Calculated properties

Pr$_{5}$Co$_{19}$B$_{6}$ (P6/mmm); DFT-r2SCAN (remark: not an altermagnet); current spin polarization P (maximized over direction): 0.00 %; maximum altermagnetic spin splitting: 0.00 eV; average AM spin splitting: 0.000 eV
EuCoGe$_{3}$ (I4mm); DFT-r2SCAN; density: 7.88 g/cc; E$_{compound}$ − E$_{competing}$ phases: -40 meV/atom; atomisation energy per atom: 4.16 eV per atom; D(E$_{F}$): 0.52 per eV per atom
orthorhombic MnNiGe; PBEsol+DMFT at 600 K with a fixed double counting; smaller of the magnetic-ion shares of the valence and conduction band edge states in DMFT, taken as 0 when no gap exists or a wide band sets it: 0.00 %
CrFeAs (P-62m); DFT-r2SCAN; largest atomic magnetic moment: 3.45 μB; magnetisation μ$_{0M}$: 0.31 T; modulus of the electron spin polarization P(E$_{F}$): 60 %; energy by which FM order is favored over the best competing order: -109 meV per magnetic atom; vs lab value: ordered moment 1.11 μB (single crystal, for Cr, 2.5 K, single-crystal neutron diffraction)
Ca2NBr (R-3m), (0001) surface; r²SCAN+rVV10 (remark: may be polar); E$_{surf}$: 1.6 J m⁻²
zirconium monotelluride (P$\bar{6}$m2), (11$\bar{2}$0) surface; DFT-r2SCAN; work function Φ: 3.6 eV
AuGa (Pnma), (210) surface; DFT (LDA); E$_{surf}$: 1.1 J m⁻²
Bi$_{8}$S$_{3}$ (R$\bar{3}$m); r²SCAN+rVV10; density: 8.67 g/cc; E$_{compound}$ − E$_{competing}$ phases: 37 meV/atom; atomisation energy per atom: 2.86 eV per atom; D(E$_{F}$): 0.06 per eV per atom
MnCoAl2 (P4/mmm); DFT-r2SCAN; density: 5.63 g/cc; E$_{compound}$ − E$_{competing}$ phases: 20 meV/atom; atomisation energy per atom: 4.19 eV per atom; D(E$_{F}$): 0.33 per eV per atom
Zr5Sn4 (P63/mcm); DFT-r2SCAN; formation energy per atom: -0.6 eV per atom
CeYRh$_{4}$ (F$\bar{4}$3m); the RPA on the volume (on r²SCAN's orbitals); RPA equilibrium volume: 17.42 Å³ per atom
LaCo$_{2}$H$_{6}$ (Cmmm), (021) surface; DFT-r2SCAN; E$_{surf}$: 0.9 J m⁻²